First-principles data

With r²SCAN+SOC, we obtain for Sn$_3$Si$_3$Ge$_2$ [Cm, No. 8] a volume of 26.0 Å³/atom.

With GGA-PBEsol, we obtain for In$_2$AlGa$_3$As$_4$P$_2$ [Cm, No. 8] a longitudinal speed of sound in a polycrystal of 4.915 km/s, a transverse speed of sound in a polycrystal of 2.767 km/s and an elastic Debye temperature of 319.5 K.

With vdW-DF3-opt2, we obtain for K$_2$Na$_2$TiTe$_4$ [C222, No. 21] (+2% biaxial strain in the (100) plane, other dimensions held) a calculated band gap of 1.34 eV.

With HSE12s, we obtain for HgSb$_2$ [I4$_1$22, No. 98] a calculated band gap of 0.00 eV.

With DD-r²SCANH, we obtain for K2LiScI2Br4 [I4/m] (-0.75% biaxial strain in the (110) plane) a calculated band gap of 5.41 eV.

With r²SCAN+rVV10, we obtain for TaNbCo$_2$Si$_2$ [P$\bar{4}$m2, No. 115] (-1.5% biaxial strain in the (001) plane) a volume of 14.3 Å³/atom.

Experimentally, Mo2Ga2C (P63/mmc) has a resistivity of 52.5 μΩ cm (polycrystal, 295 K). With r2SCAN meta-GGA, we obtain for Mo2Ga2C [P63/mmc] a phonon-limited resistivity at 300 K of 27.9 μΩ cm.

Calculations on Al$_4$PAs$_3$ [Pmm2, No. 25] with GFN1-xTB (tight binding) yield a shear modulus (Hill average) of 30.53 GPa, a Young's modulus (Hill average) of 79.71 GPa, a Poisson's ratio (Hill average) of 0.305, a Vickers hardness (empirical estimate) of 4.610 GPa, a longitudinal speed of sound in a polycrystal of 5.578 km/s and a transverse speed of sound in a polycrystal of 2.952 km/s.

Calculations on CuAgSn [P4/nmm] with PET-OMat-S (machine-learned potential) yield a volume of 20.2 Å³/atom.

With Stillinger-Weber (force field), we obtain for Hg$_2$SSe [P6$_3$mc, No. 186] an elastic constant C44 of 19.19 GPa, a Poisson's ratio (Hill average) of 0.340, a longitudinal speed of sound in a polycrystal of 3.314 km/s, a transverse speed of sound in a polycrystal of 1.631 km/s and an elastic Debye temperature of 182.8 K.

Calculations on Zr$_2$Zn$_2$GaGe [P$\bar{6}$m2, No. 187] with r2SCAN meta-GGA yield a density of states within about 0.2 eV of the Fermi level of 0.270 states/eV per atom, a Drude plasma energy (mean over directions) of 3.727 eV, a Drude plasma energy (in the basal plane) of 2.184 eV, a Drude plasma energy (along c) of 5.669 eV, a resistivity times mean free path, ρλ (mean over directions) of 22.37 10⁻¹⁶ Ω m² and a resistivity times mean free path, ρλ (in the basal plane) of 56.05 10⁻¹⁶ Ω m².

With HSE06 hybrid DFT, we obtain for Mg$_2$ScAg [F$\bar{4}$3m, No. 216] a bulk modulus of 57 GPa.

Calculations on Na3TeO3F3 [R3] (at 3 GPa) with HSE06 hybrid DFT yield a calculated band gap of 4.82 eV.

Calculations on K2Tl3InI6 [C2] with GGA-PBEsol yield an elastic Debye temperature of 107.5 K.

With SCAN, we obtain for BaMgPt$_2$Si [I$\bar{4}$m2, No. 119] an energy of formation of -0.90 eV/atom.

Calculations on HgZn$_3$SeTe$_3$ [Amm2, No. 38] with r2SCAN meta-GGA yield a mean electron mass of 0.10 m_e.